DFT results

According to r2SCAN+rVV10, BiMg2O2(PO4) [#63] has a net magnetic moment of 0.00 μB per atom.
At the r2SCAN+rVV10 level, ordered MgTe0.75Se0.25 [#155] shows a shear modulus of 7 GPa and a Young's modulus of 20 GPa.
According to r2SCAN meta-GGA, LuNiAs [#62] has a bulk modulus of 130 GPa.
At the r2SCAN meta-GGA level, Nb14S5 [#62] shows a shear modulus of 88 GPa and a Young's modulus of 230 GPa.
According to r2SCAN meta-GGA, Th3Co3Sb4 [#220] has a volume of 22.4 Å³ per atom. As measured, it has a volume of 21.93 Å³/atom (diffraction).
At the r2SCAN meta-GGA level, Ir3In6Te [#42] shows a formation energy of -0.30 eV per atom.
According to r2SCAN meta-GGA, Ni5AlSiTe2 [#107] has a net magnetic moment of 0.00 μB per atom.
According to r2SCAN+rVV10, potassium tetratitanate [#12] has a formation energy of -3.16 eV per atom.
According to r2SCAN+rVV10, the (100) surface of Cs4CaH4S [I4/m] has a surface energy of 0.26 J/m².
At the r2SCAN meta-GGA level, a neutral vacant O site (Va_O) in rutile titanium(IV) oxide [#136] (O-rich regime) shows a formation energy of 5.05 eV.
According to r2SCAN meta-GGA, Ti2Re3Al(10-11) [#194] has a surface energy of 2.75 J/m².
According to HSE06 with spin-orbit coupling where it matters, over all directions, grossite monocalcium dialuminate has a mean electron effective mass of 0.44 electron masses.
According to HSE06 hybrid DFT, SrCaYTaO6 [#2] has a computed band gap of 5.56 eV.
At the HSE06 hybrid DFT level, MgZn3S4 [P-43m] shows a computed band gap of 3.58 eV. In the lab, Zn0.75Mg0.25S (alloy, P63mc) shows a band gap of 3.95 eV (film, 300 K, optical transmission).
At the r2SCAN meta-GGA level, SrLaHfIrO6 [#7] shows a net magnetic moment of 0.00 μB per atom.
At the r2SCAN+rVV10 level, Ag11MnGeAs3Se16(001) [#8] shows a surface energy of 0.27 J/m².
According to DFT (PBEsol), GeSiB5 [#5] has a computed band gap of 1.19 eV.
At the HSE06 hybrid DFT level, stannic sulfate [#147] shows a computed band gap of 5.52 eV.
According to r2SCAN meta-GGA, YHfN2 [#166] has a net magnetic moment of 0.00 μB per atom.
According to r2SCAN meta-GGA, Na2IrN [#71] has a formation energy of -0.22 eV per atom.
At the r2SCAN meta-GGA level, Lu5MgAl5SiO18 [#2] shows a density of 7.72 g/cm³, an energy above competing phases of 60 meV/atom and a cohesive energy of 6.71 eV/atom.
According to HSE06 hybrid DFT, V2SiO4 [#227] has a computed band gap of 3.08 eV.
According to HSE06 hybrid DFT, K14Pb17O24 [#1] has a computed band gap of 2.24 eV.
At the derived from the filling of voids (a learned potential's choice of filling) level, VSi2O6 [#2] (element: Li) shows a capacity on filling it with Li of 65 mAh/g.
According to r2SCAN meta-GGA, K3TlTiO2F4 [Cm] has an electronic permittivity by r2SCAN of 3.06.
According to HSE06 hybrid DFT, MgSi2O5 [#15] has a computed band gap of 6.32 eV.
At the r2SCAN meta-GGA level, bismuth orthoborate(10-10) [#148] shows an ionization potential of 5.58 eV.
At the r2SCAN meta-GGA level, YNi4B [#191] shows a volume of 12.2 Å³ per atom.
At the optB86b-vdW level, tetradymite-type Sb2Te2Se shows a density of 6.22 g/cm³ and an energy above competing phases of -10 meV/atom.
According to r2SCAN meta-GGA, Ni8Al15SiO32 [#35] has a shear modulus of 112 GPa and a Young's modulus of 288 GPa.
According to r2SCAN meta-GGA, hexagonal close-packed iridium has a shear modulus of 151 GPa and a Young's modulus of 400 GPa. In the lab, Ir (fcc, Fm-3m) shows a shear modulus of 210 GPa (293 K) and a Young's modulus of 517 GPa (293 K, static).
At the r2SCAN meta-GGA level, Zr5AgIn2(221) [#65] shows a surface energy of 1.46 J/m².